{"compound": "rhombohedral LiFeF6", "space_group": "R-3", "system": "+5.4% shear deformation between [0001] and [11-20]", "method": "r²SCAN", "magnetic moment [μB/atom]": 0.4}
{"compound": "tetragonal YMn2Pb2", "space_group": "I4/mmm", "method": "r2SCAN+SOC", "remark": "not the ground state", "magnetic moment [μB/atom]": 1.6}
{"compound": "tetragonal NdInOSe2", "space_group": "P4/nmm", "method": "PBEsol+SOC", "magnetic moment [μB/atom]": 0.6}
{"compound": "tetragonal FeNi2HgN", "space_group": "P4/mmm", "method": "vdW-DF-C09", "magnetic moment [μB/atom]": 0.5}
{"compound": "cubic Sr2FeTaO6", "space_group": "Fm-3m", "method": "PBEsol+U", "remark": "not the ground state", "magnetic moment [μB/atom]": 0.5}
{"compound": "orthorhombic Sr3Fe2O5", "space_group": "Immm", "method": "GGA-PBEsol", "magnetic moment [μB/atom]": 0.5}
{"compound": "tetragonal Cr3WSb8", "space_group": "P422", "system": "ε_biax = -1.2% in the (110) plane", "method": "optB88-vdW", "magnetic moment [μB/atom]": 0.7}
{"compound": "monoclinic CaMnS2O8", "space_group": "C2/m", "method": "DFT-LDA", "magnetic moment [μB/atom]": 0.4}
{"compound": "cubic Mo3Co", "space_group": "Pm-3n", "method": "r²SCAN", "remark": "doubtful", "magnetic moment [μB/atom]": 0.5}
{"compound": "monoclinic Fe2CoGe", "space_group": "C2/m", "method": "r²SCAN", "magnetic moment [μB/atom]": 1.8, "expt.": "Fe2CoGe (F-43m): saturation moment per atom = 1.25 μB (polycrystal, 5 K, SQUID magnetometry at 5 T)"}
{"compound": "tetragonal YCo2NiB", "space_group": "P4/mmm", "system": "at the lattice parameters of YRh2NiB", "method": "HSE", "magnetic moment [μB/atom]": 0.7}
{"compound": "beta-Co2As2O7", "space_group": "C2/m", "system": "under 10 GPa pressure", "method": "optB88-vdW+U", "magnetic moment [μB/atom]": 0.5}
{"compound": "tetragonal Co2RhAl", "space_group": "P4/mmm", "method": "HSE", "magnetic moment [μB/atom]": 1.0}
{"compound": "cubic Mn2NiSn", "space_group": "F-43m", "method": "LDA (VWN)", "remark": "not the ground state", "magnetic moment [μB/atom]": 1.6, "expt.": "Mn2NiSn (alloy, Fm-3m): saturation moment per atom = 0.7 μB (3 K, SQUID M(H) extrapolated from 7 T to zero field)"}
{"compound": "trigonal ZrMoS3Te", "space_group": "P3m1", "system": "under 4 GPa pressure", "method": "HSEsol", "magnetic moment [μB/atom]": 0.1}
{"compound": "tetragonal FePdPt2", "space_group": "P4/mmm", "method": "rVV10", "magnetic moment [μB/atom]": 1.1}
{"compound": "tetragonal YMnRuSi2", "space_group": "I-4m2", "method": "DFT-LDA", "magnetic moment [μB/atom]": 0.5}
{"compound": "tetragonal LaMn2Ga2", "space_group": "I4/mmm", "method": "r2SCAN+SOC", "remark": "not the ground state", "magnetic moment [μB/atom]": 1.5}
{"compound": "tetragonal Sc2CoAg", "space_group": "P4/mmm", "method": "r2SCAN+SOC", "remark": "doubtful", "magnetic moment [μB/atom]": 0.2}
{"compound": "hexagonal NiPd5", "space_group": "P-62m", "method": "GGA-PBEsol", "remark": "doubtful: two programs disagree under PBEsol", "magnetic moment [μB/atom]": 0.4}
{"compound": "orthorhombic VMnIrNi", "space_group": "Pmmm", "system": "+2% [100] uniaxial strain", "method": "r2SCAN+rVV10", "remark": "doubtful", "magnetic moment [μB/atom]": 0.6}
{"compound": "MnRu2Sb", "space_group": "R-3m", "method": "r²SCAN", "magnetic moment [μB/atom]": 0.0}
{"compound": "rhombohedral Cu2MoBr6", "space_group": "R-3", "method": "r2SCAN+rVV10", "magnetic moment [μB/atom]": 0.2}
{"compound": "cubic CoAl2", "space_group": "Fm-3m", "system": "at the lattice parameters of PtAl2", "method": "GGA-PBEsol", "magnetic moment [μB/atom]": 0.0}